First-principles data

Pb₂BeSSe₂ (P3̄m1, trigonal) by TM => atomic volume 23 Å3/atom
Cd4Zn3S6Se (R3m), at 4 GPa by r2SCAN (remark: without LO-TO splitting) => highest optical phonon frequency at Γ 359 cm^-1
Mo₇Ti (P4/mmm, tetragonal) by r2SCAN+rVV10 => theoretical band gap Eg 0.0 eV
SiCO₄ (P1, triclinic) by r2SCAN => ΔHf -1.9 eV atom⁻¹
BaNbNO2 (P4mm) by TM => theoretical band gap Eg 1.2 eV; vs measured: BaNbNO2 (Pm-3m): band gap 2.0 eV (powder, diffuse reflectance)
Ga₃P₃Te₄Se₂ (P1̄, triclinic) by LDA => atomic volume 22 Å3/atom
Al₂B₃N₄Sb (Imm2, orthorhombic) by r2SCAN (remark: doubtful) => ΔHf -0.5 eV atom⁻¹
Pb5Se4Te (R-3m), +2% biaxial strain in the (0001) plane, other dimensions held by HISS+SOC => theoretical band gap Eg 0.3 eV